La2PtAl3 [R-3m] / GGA-PBEsol / mean atomic volume: 20.6 Å³ per atom
InSeF [C2/m] / LDA / mean atomic volume: 20.1 Å³ per atom
BaAu2SnTe4 [I222] / GGA-PBEsol / mean atomic volume: 32.8 Å³ per atom
wurtzite CdO [P63mc] / LDA / mean atomic volume: 15.8 Å³ per atom [expt.: CdO (Fm-3m): volume 12.95 Å³/atom (diffraction)]
ZrPd2P2 [P-3m1] / LDA / mean atomic volume: 15.9 Å³ per atom
hexagonal perovskite barium nickelate / r²SCAN+rVV10 / mean atomic volume: 13.0 Å³ per atom [expt.: volume 13.20 Å³/atom (diffraction)]
Sr2FeO2Cl2 [I4/mmm] / r²SCAN+rVV10 / mean atomic volume: 17.6 Å³ per atom
HgSbAs [R3m] / PET-OMat-S (machine-learned potential) (remark: doubtful: it relaxed to a cell whose proportions differ from the given one's by over 8%) / mean atomic volume: 30.8 Å³ per atom
TiNbGa2As2 [P4mm] / GGA-PBEsol / mean atomic volume: 16.5 Å³ per atom
AgIn5 [P4/mmm] / r²SCAN / mean atomic volume: 24.4 Å³ per atom
Ti3MgN2 [P6_3/mmc] / HSE / mean atomic volume: 12.7 Å³ per atom
CrFeCoSi [F-43m] / r²SCAN / mean atomic volume: 10.8 Å³ per atom
NaBaAgSnS4 [I-4], at 2 GPa / GGA-PBEsol / mean atomic volume: 23.8 Å³ per atom
Lu3GaAlN5 [I4mm] / HSE / mean atomic volume: 12.0 Å³ per atom
C5N4 [R3c], at 1 GPa / PBEsol+D3(BJ) / mean atomic volume: 12.4 Å³ per atom
rutile germanium dioxide / r²SCAN / mean atomic volume: 9.3 Å³ per atom [expt.: volume 9.22 Å³/atom (diffraction)]
GaAlN2 [P4/mmm], -2% biaxial strain in the (100) plane / rMS-RPBEl / mean atomic volume: 8.8 Å³ per atom
Ag2ZnSiSe2S2 [C2] / optB86b-vdW / mean atomic volume: 22.3 Å³ per atom
wurtsalt ZnZrN2, +1.5% isotropic strain within the (0001) plane / LDA / mean atomic volume: 12.1 Å³ per atom
MgScAu2 [P6_3/mmc] / r²SCAN / mean atomic volume: 19.2 Å³ per atom
TaPt [Pmma], +2% [001] uniaxial strain / MACE-MPA-0 (machine-learned potential) / mean atomic volume: 16.6 Å³ per atom
silver iodide [Cmme] / rVV10 / mean atomic volume: 34.9 Å³ per atom [expt.: AgI (P6mm): volume 34.45 Å³/atom (diffraction)]
V3GaO8 [Cm], -2.4% [010] uniaxial strain / r²SCAN / mean atomic volume: 11.1 Å³ per atom
Ni2AuIn2 [P3m1] / WC / mean atomic volume: 16.6 Å³ per atom